Calculated properties

Within rev-vdW-DF2, rhombohedral GeO₄Zn₃ [R3m] (under biaxial strain of +0.5% in the (0001) plane) is found to have an average volume per atom of 12.5 Å³ per atom.

TaNbCN [Pmm2] was studied in DFT (PBE), where its E_form equals -0.72 eV/atom.

Within DFT (LDA), trigonal AlGe₂SbTe₅ [P3m1] (pressurized to 1 GPa) is found to have an average volume per atom of 26.1 Å³ per atom.

rhombohedral Al₃GaS₆ [R3] was studied in DFT (PBE), where its wavenumber of the lowest-lying optical phonon at the Brillouin zone centre (negative if imaginary) equals 107.6 cm-1, its average ε∞ equals 8.031, its n_avg (long-wavelength limit, mean over directions) equals 2.834 and its birefringence n∥ − n⊥ relative to the optic axis equals 0.040.

tetragonal Au₂CRh₂S [P4mm] was studied in vdW-DF-cx, where its near-Fermi-level density of states (DOS, window half-width ≈ 0.2 eV) equals 0.391 states/eV per atom.

Within GW (G0W0 from PBE), tetragonal AlInP₂ [P4̄m2] ([001] axis strained uniaxially by -2%) is found to have a computed band gap of 2.28 eV. Experimentally, In0.5Al0.5P (zincblende random alloy, F-43m) has a smallest direct gap of 2.6 eV (film, low-temperature optical absorption).

Within hybrid DFT (HSE06), tetragonal GaN₂Sc [P4/mmm] (uniaxial strain ∥ [100]: -2.4%, transverse dimensions constant) is found to have a computed smallest direct gap of 1.498 eV.

Within MACE-MPA-0 (machine-learned potential), YGa5Al2O12 [R3] is found to have a K0 of 190 GPa.

Within DFT (PBEsol), monoclinic CdNb₂O₇Zn [C2] (remark: doubtful) is found to have a direction-averaged hole mass mh (harmonic mean) of 2.872 m₀.

rhombohedral yttrium monoaluminate [R3̄c] (R3̄c before relaxation) was studied in MACE-MPA-0 (machine-learned potential), where its average volume per atom equals 10.4 Å³ per atom. In the lab, YAlO3 (P63/mmc) shows a volume of 12.34 Å³/atom (diffraction).

orthorhombic CdGaInO₄ [Imma] (-2.25% biaxial strain in (100), no Poisson relaxation) was studied in DFT (LDA), where its electron effective mass m* equals 0.17 m₀.

Within optB86b-vdW, tetragonal CoCuTi₂ [P4/mmm] is found to have a near-Fermi-level density of states (DOS, window half-width ≈ 0.2 eV) of 1.341 states/eV per atom, a mean Fermi speed of 2.272 10⁵ m/s and a max. atomic spin moment ms of 0.000 μ_B.

Within HSE06@PBE, an isolated sheet of MoSe₆W₂ (at the lattice parameters of W₂MoS₆) is found to have a computed smallest direct gap of 2.277 eV.

Within PBE0, trigonal Al₃AsSb₂ [P3m1] (under biaxial strain of -1.5% in the (112̄0) plane) is found to have a computed band gap of 1.62 eV.

Within HSE06@PBE, an isolated sheet of BiS₃Sb (remark: doubtful) is found to have a valence band maximum below the vacuum level of 6.49 eV.

Within MACE-MPA-0 (machine-learned potential), NaCuCl2 [P3m1] is found to have an average volume per atom of 24.8 Å³ per atom.